Computed values

Task: estimate the mTASK result for the (11-20) facet of CsNa5Bi2 [P3m1] (10.9 Å thick film).
Answer: IP 2.6 eV

Task: estimate the r2SCAN+D3(BJ) result for a sheet of Sc2Bi2Sb2Te9 [Cm] (2 layers).
Answer: IP 5.1 eV

Q: What does N12-SX give for the (110) facet of CdZnS2 [Pmn21] (10.2 Å thick film)?
A: The IP is 6.4 eV.

Task: estimate the HSEsol result for the (100) facet of SrCaCr2O8 [I-4m2] (11.1 Å thick film).
Answer: IP 8.4 eV

Task: estimate the optB86b-vdW result for the (110) facet of ZnTe (8.6 Å thick film).
Answer: IP 5.3 eV
In the lab, it shows an ionisation energy of 5.76 eV ((110) face).

Q: What does GGA-PBEsol give for a (100)-oriented film of InAlO3 (thickness t ≈ 10 Å (ordered-cell indices), Se substitution at the outermost O sites)?
A: The IP is 5.8 eV.

Task: estimate the HSE result for the (100) facet of SrMoNiP2 [I-4m2] (3.9 Å thick film).
Answer: IP 4.3 eV

Task: estimate the r2SCAN+rVV10+SOC result for the (110) facet of Pb4CdS5 [I4] (19.4 Å thick film).
Answer: IP 4.7 eV